Computed values

Zn3CaO4 (Pm)
functional: MACE-MPA-0 (machine-learned potential)
Hill-averaged shear modulus GH: 27.72 GPa
aggregate Young's modulus Y (VRH): 76.53 GPa

NiGe (Pmmn)
functional: DFT (PBE)
theoretical VBM–CBM gap: 0.00 eV

MoWS3Se (P3m1), (0001) in-plane biaxial strain of +2.4%, no out-of-plane cell relaxation
functional: r2SCAN+D3(BJ)
mean NN distance: 2.443 Å
smallest first-neighbour distance of sulfur: 2.419 Å
longest S bond length in the first coordination shell: 2.431 Å

wurtzite GaSb (P63mc)
functional: HSE06@PBE
theoretical Eg^dir: 0.675 eV
measured: GaSb (P63mc): band gap 0.84 eV (nanostructure, monochromated valence EELS onset)

sulvanite-type TaCu3S4
functional: DFT (PBEsol)
lowest q = 0 optical phonon frequency ν_opt (minus sign if imaginary): 88.40 cm⁻¹
relative permittivity εr (electronic contribution, averaged over directions): 6.474
direction-averaged n(0): 2.545
double refraction (ne − no): 0.000
measured: TaCu3S4 (P-43m): refractive index 2.45 (film, at 477 nm, optical interference fringes)

FePdNiPt (P4/mmm), +2.4% biaxial strain in the (001) plane
functional: MACE-MPA-0 (machine-learned potential)
volume per atom: 14.0 A^3/atom

Li2VSe2 (P-4m2), P-4m2 order with 67% unlike pairs
functional: DFT (PBEsol)
magnetic moment per atom: 0.60 μB per atom

Mo4FeS8 (F-43m)
functional: DFT (PBEsol)
crystal density: 5.207 g/cm3
mean NN distance: 2.297 Å
a: 9.612 Å
mean Mo-site bond distance (CN = 6): 2.442 Å

ordered HfSe1.5Te0.5 (P-3m1), P-3m1-ordered, unlike-pair fraction 25%
functional: r2SCAN+rVV10
remark: doubtful: it includes the strain energy of another functional's geometry
relative energy vs. the P3m1 ordering with 25% heteroatomic pairs: -0.030 meV per atom

AuO2 (Fm-3m)
functional: PBE+D3(BJ)
crystal density: 11.04 g/cm3
mean NN distance: 2.236 Å
a: 5.164 Å
d_min(Au–any atom): 2.236 Å

In2SrP2 (P63/mmc)
functional: r2SCAN meta-GGA
lowest q = 0 optical phonon frequency ν_opt (minus sign if imaginary): 37.07 cm⁻¹

Pd3Co2Si10 (I4/mmm)
functional: MACE-MPA-0 (machine-learned potential)
volume per atom: 14.8 A^3/atom

cubic InP (F-43m), strained +1.2% in shear between [110] and [001]
functional: Vashishta (force field)
lowest q = 0 optical phonon frequency ν_opt (minus sign if imaginary): 319.3 cm⁻¹

NiNbSi (F-43m), under an applied pressure of 3 GPa
functional: PET-OMAD-S (machine-learned potential)
volume per atom: 14.5 A^3/atom

Co2SrP4 (Fddd)
functional: DFT (PBE)
formation enthalpy: -0.66 eV atom⁻¹

matlockite (PbFCl) (P4/nmm)
functional: DFT (PBEsol)
remark: without LO-TO splitting
highest optical phonon frequency at Γ: 287 cm⁻¹

MnSe (F-43m), alternating spin-up and spin-down (001) planes
functional: AM05
remark: doubtful: it includes the strain energy of another functional's geometry
energy relative to the FM-initialized state: -305.8 meV per Mn atom

Ni2LaBO6 (R32)
functional: MACE-MPA-0 (machine-learned potential)
remark: doubtful: it relaxed to a cell whose proportions differ from the given one's by over 8%
incompressibility: 127 GPa

monoclinic NbAlO4, (100) plane strained biaxially by +3%
functional: optB86b-vdW
remark: doubtful
electron effective mass: 1.34 m_0

beta-PbLi (Pm-3m)
functional: PBE+D3(BJ)
volume per atom: 21.2 A^3/atom
measured: volume 21.84 Å³/atom (diffraction)

TaScSr2O6 (Amm2)
functional: MACE-MPA-0 (machine-learned potential)
lowest q = 0 optical phonon frequency ν_opt (minus sign if imaginary): 53.53 cm⁻¹

Al2SrSe4 (Cccm), with the lattice vectors of SrGa2Se4
functional: rSCAN
remark: doubtful
electron effective mass: 0.23 m_0

CrHfC2 (P4/mmm)
functional: revTPSS
remark: not the ground state
mean density of states in a window of roughly ±0.2 eV centred on EF: 0.539 states/eV per atom
⟨vF⟩: 3.060 10⁵ m/s
electron spin polarization in an energy window around EF: 63.24 %
maximum spin magnetic moment on a single atom: 1.886 μ_B

NiFe3 (Fm-3m)
functional: DFT-LDA
magnetic moment per atom: 2.10 μB per atom

Na2CoFeF6 (C2/m)
functional: DFT (PBE)
crystal density: 3.768 g/cm3
mean NN distance: 2.118 Å
a: 10.35 Å
unit-cell parameter b: 3.101 Å
cell length c: 7.544 Å
conventional unit cell angle β: 90.43 degrees

Al5Zn2Cu3 (Cm), uniaxial [001] strain of +1.2%
functional: DFT-LDA
mean density of states in a window of roughly ±0.2 eV centred on EF: 0.264 states/eV per atom
E_strained − E_unstrained: 0.649 meV per atom
longitudinal stress in uniaxial tension (+) or compression (−): 1.060 GPa

ordered Al0.75In0.25P (P-43m), (001) plane strained biaxially by +1%
functional: GFN1-xTB (tight binding)
volume per atom: 22.8 A^3/atom

CuPt-ordered InGaAs2 (R3m)
functional: PBE+D3
remark: doubtful: it includes the strain energy of another functional's geometry
E − E(Cm): 1.52 meV per atom

GeInSbTe4, sheet, with the lattice vectors of GeBiSbTe4
functional: HSE06 hybrid DFT
remark: doubtful: the step to a band edge, which was taken from another method's bands, may not hold here
WF: 4.38 eV

wurtzite ZnSe (P63mc), -1.5% biaxial strain in the (0001) plane
functional: DFT-LDA
directional harmonic mean hole mass ⟨1/mh*⟩⁻¹: 0.236 m_0
measured: unstrained ZnSe (zincblende, F-43m): hole mass 0.6 m_e

SnEuN2 (P3m1)
functional: DFT (PBE)
mean density of states in a window of roughly ±0.2 eV centred on EF: 1.098 states/eV per atom
⟨vF⟩: 0.856 10⁵ m/s
electron spin polarization in an energy window around EF: 89.11 %
maximum spin magnetic moment on a single atom: 6.341 μ_B

Bh PtCo
functional: vdW-DF-C09
mean density of states in a window of roughly ±0.2 eV centred on EF: 0.998 states/eV per atom
⟨vF⟩: 3.622 10⁵ m/s
electron spin polarization in an energy window around EF: -64.74 %
maximum spin magnetic moment on a single atom: 1.850 μ_B
measured: PtCo (P4/mmm): ordered moment 1.7 μB (powder, for Co, neutron diffraction)